| compound | symmetry | system | experimental value | theory | remark | result |
|---|---|---|---|---|---|---|
| BiVAs2Cl2 | Pm | - | - | r²SCAN+rVV10 | doubtful: it includes the strain energy of another functional's geometry | formation energy -0.5 eV/atom |
| wurtzite CdS | P63mc | - | band gap 2.4 eV (bulk) | HSE06@PBE | - | theoretical band gap 2.1 eV |
| ordered Cd₀.₅Hg₀.₅Se₀.₅Te₀.₅ | R3m | - | - | GGA-PBE | - | formation energy -0.3 eV/atom |
| zinc-blende AlAs | - | - | volume 22.67 Å³/atom (diffraction) | PET-OMat-S (machine-learned potential) | - | volume 24 Å³/atom |
| ordered PbS₀.₅Se₀.₅ | P4/mmm | - | - | GGA-PBE | - | volume 29 Å³/atom |
| AuBiCuSn | P3m1 | - | - | rSCAN | - | volume 22 Å³/atom |
| spinel CdIn₂O₄ | - | under biaxial strain of +1.5% in the (110) plane | unstrained CdIn2O4 (spinel, Fd-3m): density 6.92 g/cm³ (powder) | GGA-PBE | - | density 6.588 g/cm³; mean distance to the nearest neighbour 2.219 Å; shortest distance from In to its first shell of neighbours 2.212 Å; longest distance from In to its first shell of neighbours 2.231 Å |
| AlLi₂Tl | Fm-3m | - | - | GGA-PBEsol | doubtful | mean Fermi velocity 12.08 10⁵ m/s |
| Ru3Pd2Ge2Si3 | Cmmm | at 3 GPa | - | MACE-MPA-0 (machine-learned potential) | - | volume 13 Å³/atom |
| rock-salt MgSe | Fm-3m | - | - | PW91 | - | shear modulus (Hill average) 43.07 GPa; Young's modulus (Hill average) 104.7 GPa; elastic constant C11 119.0 GPa; transverse speed of sound in a polycrystal 3.266 km/s; elastic Debye temperature 388.3 K |
| cubic SZn | - | - | hole mass 0.59 m_e (zincblende, 300 K) | SCAN | - | hole mass (harmonic mean over directions) 0.391 m_e |
| SrCoSi2 | I4/mmm | at 4 GPa | - | GGA-PBEsol | - | density of states within about 0.2 eV of the Fermi level 0.442 states/eV per atom |